Simulation summary

- strontium orthoplumbate in P2_1/c: M08-SO calculated band gap 5.72 eV [lab value: Sr2PbO4 (orthorhombic Pbam): band gap 1.75 eV (powder, 300 K, UV-Vis diffuse reflectance)]
- ordered TiS0.8Se1.2 in C2/m, in the Hf5S4Se6 lattice: HSE06+D3(BJ) calculated smallest direct gap 0.921 eV